At the hybrid DFT (HSE06) level, Sc₂Si₂O₇ (space group P2₁/c, no. 14) shows a theoretical bandgap of 6.64 eV.
At the Boltzmann equation in PET-OMat, on a structure that the potential relaxed and DFT didn't level, V₃Si₂O₈ (space group P2₁/c, no. 14) (temperature: 300, grain: 20) (remark: without scattering by spins) shows a κL along b at 300 K (BTE, MLIP) of 13.49 W m-1 K-1, a c-axis phonon thermal conductivity κph at T = 300 K (Boltzmann transport equation, MLFF) of 13.39 W m-1 K-1 and a direction-averaged κL for 20 nm grains at 300 K from the phonon BTE with an MLIP of 4.18 W m-1 K-1.
At the DFT (r2SCAN) level, Mg₃NiO₄ (space group Pm-3m, no. 221) shows a cell volume per atom of 9.2 Å^3/atom.
At the DFT (r2SCAN) level, La7Sn3N2 (space group Cmmm) shows a cell volume per atom of 27.6 Å^3/atom.
According to HSE06+D3, ZrGeTe₄ (space group Cmc2₁, no. 36) has a formation energy per atom of -0.63 eV atom⁻¹.
According to HSE06, on the structure from r2SCANh, β-ZnMoO₄ has a high-frequency dielectric constant (HSE06) of 4.90.
At the r2SCAN+U level, Mn₃Nb₆O₁₁ (space group P-3m1, no. 164) (remark: without LO-TO splitting) shows a top zone-centre optical mode of 683 1/cm.
At the DFT (r2SCAN) level, Ba₂Ru₃O₈ (space group C2/m, no. 12) shows a bulk modulus K of 118 GPa.
According to DFT (r2SCAN), Ag₂FeGeSe₄ (space group Pmn2₁, no. 31) has a bulk modulus K of 53 GPa.
At the r2SCAN+rVV10 level, HgCdTe₂ (space group P-4m2, no. 115) shows a formation energy per atom of -0.33 eV atom⁻¹.
At the phonons alone in r2SCAN, at 300 K level, V₇Pd (space group I4/mmm, no. 139) shows a r2SCAN electron mean free path at 300 K, including any spin-orbit correction of 4.2 nm and an intrinsic (phonon-limited) resistivity ρ at 300 K of 25.57 μΩ·cm.
According to DFT-PBEsol, CrB-type HfAl has a formation energy per atom of -0.40 eV atom⁻¹. Experimentally, it has a formation enthalpy of -79.79 kJ/mol (direct synthesis calorimetry).
At the DFT (r2SCAN) level, Ni₃RhAl₄ (space group P4/mmm, no. 123) shows a Drude plasma frequency calculated with r2SCAN of 5.64 eV, a ρ(300 K) for 8 nm × 8 nm wire from r2SCAN of 17.9 μΩ·cm, a Ziman resistivity ρe-ph at T = 77 K of 1.05 μΩ·cm, a Drude relaxation time at 300 K (r2SCAN) of 20.5 fs, a phonon-limited temperature coefficient of resistivity α (r2SCAN, 300 K) of 0.374 % per K and a ρ_max/ρ_min over crystal directions in r2SCAN of 1.12.
At the DFT (r2SCAN) level, PtInGe (space group P4/nmm) shows a cell volume per atom of 19.9 Å^3/atom.
According to r2SCAN+rVV10, Rb₃BiO₃ (space group P2₁3, no. 198) has a density of 5.23 g/cm^3, an energy relative to competing phases of -96 meV atom⁻¹ and a cohesion energy of 3.46 eV atom⁻¹.
According to DFT (r2SCAN), a (110)-oriented La₄CoNi surface (space group Pmc2₁, no. 26) (spin polarization neglected) has a workfunction of 2.66 eV.